NbZrO4F (P222_1, #17) by DFT-HSE06 -> calculated E_g^dir 4.74 eV
HgNiF6 (R-3) by DFT-r2SCAN -> net spin moment 0.0 μB/atom
VKSb (P4/nmm, #129) by DFT-r2SCAN -> calculated band gap E_g 0.0 eV
HfAgAc3S7 (P6_3, #173) by DFT-HSE06 -> net spin moment 0.0 μB/atom
LaEuCo2O6 (Pmn21) by DFT-r2SCAN -> average volume per atom 11 A^3/atom
Li3NiCo4O8 (R-3m) by DFT-r2SCAN (remark: the magnetic order is undecided) -> maximum local magnetic moment 2.51 Bohr magnetons, μ_0M_s 0.00 T
TiCoO3 (R3c, #161) by r2SCAN+U -> formation energy per atom -2.5 eV per atom [experiment: TiCoO3 (R-3): formation enthalpy -291.5 kcal/mol (298 K)]
Cs7Co2O6(O2)2 (Cm) by r2SCAN+U -> average volume per atom 23 A^3/atom
SnZrMn2 (Fm-3m, #225) by DFT-r2SCAN -> formation energy per atom -0.2 eV per atom
NaBa2InBi4 (Cm) by DFT-r2SCAN -> D_calc 7.28 g/cm³, cohesive energy 2.81 eV per atom, Fermi-level density of states 0.07 per eV per atom
O3-type CrNaO2 by DFT-PBE -> D_calc 4.28 g/cm³, formation energy with respect to competing phases -90 meV atom⁻¹, cohesive energy 4.77 eV per atom
Co3MnC (Pm-3m, #221) by DFT-r2SCAN -> maximum local magnetic moment 3.89 Bohr magnetons, μ_0M_s 1.70 T, absolute DOS spin polarization at E_F 56 %, energetic preference for ferromagnetism over the lowest-lying alternative ordering 71 meV per magnetic atom
BiSb (Pnma, #62) by r2SCAN+D4 -> formation energy per atom 0.0 eV per atom
Au2LaGeSi (I4mm, #107) by DFT-r2SCAN -> D_calc 10.39 g/cm³, formation energy with respect to competing phases -7 meV atom⁻¹, cohesive energy 4.54 eV per atom, Fermi-level density of states 0.27 per eV per atom
Cr2SrO7 (Cmme, #67), no spin by DFT-r2SCAN -> incompressibility 23 GPa
ZnTi6Ge (P-6m2, #187) by DFT-r2SCAN -> D_calc 5.53 g/cm³, formation energy with respect to competing phases 30 meV atom⁻¹, cohesive energy 4.47 eV per atom, Fermi-level density of states 0.45 per eV per atom
Ni3SrO6 (C2/m, #12) by DFT-r2SCAN -> maximum local magnetic moment 1.60 Bohr magnetons, μ_0M_s 0.00 T, energetic preference for ferromagnetism over the lowest-lying alternative ordering -7.6 meV per magnetic atom
Nb3Bi2Te5 (I-43m, #217) by r2SCAN+rVV10 -> D_calc 8.98 g/cm³, formation energy with respect to competing phases 23 meV atom⁻¹, cohesive energy 4.21 eV per atom
KTl2AsCl6 (C2/m) by r2SCAN+rVV10 -> average volume per atom 30 A^3/atom
LiAgI2 (I41/amd) by DD-RSH-CAM with spin-orbit coupling -> calculated band gap E_g 3.4 eV
V2NaSiO6 (Cc, #9) by r2SCAN+U -> maximum local magnetic moment 1.49 Bohr magnetons, μ_0M_s 0.31 T, energetic preference for ferromagnetism over the lowest-lying alternative ordering 15 meV per magnetic atom
AgLaBaS3 (Cmcm, #63) by DFT-r2SCAN -> formation energy per atom -1.9 eV per atom
ullmannite-type IrBiSe, no spin by DFT-r2SCAN -> formation energy per atom -0.3 eV per atom
Fe2Zr2Ba2As4O (I4/mmm, #139) by DFT-r2SCAN -> maximum local magnetic moment 2.95 Bohr magnetons, μ_0M_s 0.00 T, absolute DOS spin polarization at E_F 0.0 %, energetic preference for ferromagnetism over the lowest-lying alternative ordering -280 meV per magnetic atom
Zn2MgLa (Fm-3m, #225) by DFT-r2SCAN -> average volume per atom 22 A^3/atom
Ag2Rb3Cl7 (I4/mmm, #139) by r2SCAN+rVV10 -> calculated band gap E_g 0.0 eV
PbS (P2_1/m, #11) by DFT-r2SCAN -> average volume per atom 58 A^3/atom [experiment: PbS (Fm-3m): volume 26.06 Å³/atom (250 K, diffraction)]
Fe2Sr3O5Br2 (I4/mmm, #139) by r2SCAN+U -> maximum local magnetic moment 3.75 Bohr magnetons, μ_0M_s 0.00 T, energetic preference for ferromagnetism over the lowest-lying alternative ordering -295 meV per magnetic atom [experiment: ordered moment 4.08 μB (for Fe, 4 K, neutron powder diffraction)]
Ga4Mo (F-43m, #216) by DFT-r2SCAN -> net spin moment 0.0 μB/atom
TlAuLa2 (Amm2, #38) by DFT-r2SCAN -> formation energy per atom -0.7 eV per atom
NbOCl2 (P2_1/c, #14) by DFT-HSE06 -> calculated E_g^dir 1.84 eV
Al2Os2Ca2B (I4/mmm, #139) by DFT-r2SCAN -> D_calc 6.40 g/cm³, cohesive energy 5.22 eV per atom, Fermi-level density of states 0.49 per eV per atom